DFT results

1. MnInF3 [P213]: r²SCANh cell volume per atom 16.0 Å3/atom
2. Ba₃FeWN₅ [Pnma]: DFT-r2SCAN cell volume per atom 18.4 Å3/atom
3. ZrNbMoN₅ [P2₁/c]: DFT-r2SCAN cell volume per atom 13.3 Å3/atom
4. AlPO₄ [Fd3̄m]: DFT-r2SCAN cell volume per atom 9.3 Å3/atom [experiment: AlPO4 (P3121): volume 12.89 Å³/atom (diffraction)]
5. V₂P [Amm2]: DFT-r2SCAN cell volume per atom 12.5 Å3/atom
6. La3Co4Ge4 [I4/mmm]: DFT-r2SCAN cell volume per atom 19.3 Å3/atom
7. Cd2Sn3S4 [R-3m]: DFT-r2SCAN cell volume per atom 25.7 Å3/atom
8. CmSI [Pmmn]: r²SCAN+rVV10 cell volume per atom 35.7 Å3/atom
9. FeHfZrS₅ [C2/m]: r²SCAN+rVV10 cell volume per atom 20.4 Å3/atom
10. Hf₂Mo₂N [P4/mmm]: DFT-r2SCAN cell volume per atom 15.2 Å3/atom
11. GeSb6I2 [P-3m1]: r²SCAN+rVV10 cell volume per atom 33.5 Å3/atom
12. La₂AlCr₂N₅ [P2₁/c]: DFT-r2SCAN cell volume per atom 13.6 Å3/atom
13. Ag₂Nb₂S₅ [P3̄m1]: r²SCAN+rVV10 cell volume per atom 19.0 Å3/atom
14. Sr₂InAlO₅ [Pbcm]: DFT-r2SCAN cell volume per atom 14.2 Å3/atom
15. BaTi₅GaN₂ [Pbcm]: DFT-r2SCAN cell volume per atom 19.2 Å3/atom
16. NbCoP2 [P-3m1]: r²SCAN+rVV10 cell volume per atom 13.7 Å3/atom